Computed values

Task: estimate the PET-OMat-S (machine-learned potential) result for HfZrCu2Si4 (P4mm).
Answer: c44 99.10 GPa

As measured, InSb (F-43m) has a Poisson's ratio of 0.298 (isotropic average of measured elastic constants), a longitudinal speed of sound of 3.59 km/s (293 K), a transverse speed of sound of 1.91 km/s (293 K) and a Debye temperature of 200 K (calorimetric, limit at 0 K). As measured, InSb (zincblende, F-43m) has a Knoop hardness of 223 kgf/mm² (300 K).
Q: What does PET-MAD-S 1.6+D3(BJ) (machine-learned potential) give for wurtzite InSb (P63mc, no. 186)?
A: The c44 is 16.38 GPa, the ν_VRH is 0.304, the empirically estimated Vickers hardness is 3.067 GPa, the speed of sound (longitudinal, polycrystalline) is 3.556 km s⁻¹, the polycrystalline transverse sound velocity is 1.886 km s⁻¹ and the θD^el is 193.0 K.

Q: What does PET-OMat-S (machine-learned potential) give for TaRuN2 (P63/mmc, no. 194)?
A: The c44 is 184.8 GPa.

Q: What does PBE+D3 give for ordered Ga0.5Al0.5As0.5Sb0.5 (P3m1, no. 156) (remark: doubtful)?
A: The c44 is 26.16 GPa, the ν_VRH is 0.282, the empirically estimated Vickers hardness is 4.380 GPa, the speed of sound (longitudinal, polycrystalline) is 4.559 km s⁻¹, the polycrystalline transverse sound velocity is 2.511 km s⁻¹ and the θD^el is 279.6 K.

Q: What does r²SCAN give for InBAs2 (P-4m2)?
A: The c44 is 58.26 GPa, the ν_VRH is 0.254, the empirically estimated Vickers hardness is 7.395 GPa, the speed of sound (longitudinal, polycrystalline) is 5.141 km s⁻¹, the polycrystalline transverse sound velocity is 2.951 km s⁻¹ and the θD^el is 357.5 K.

Task: estimate the PBE+D3(BJ) result for GeSSe (P3m1, no. 156).
Answer: c44 11.01 GPa

Q: What does EAM (force field) give for PdAuAg6 (P4/mmm, no. 123)?
A: The c44 is 54.01 GPa, the ν_VRH is 0.357, the speed of sound (longitudinal, polycrystalline) is 3.665 km s⁻¹, the polycrystalline transverse sound velocity is 1.728 km s⁻¹ and the θD^el is 227.1 K.

Q: What does GGA-PBEsol give for PtNi3Al4 (R3, no. 146)?
A: The c44 is 97.26 GPa.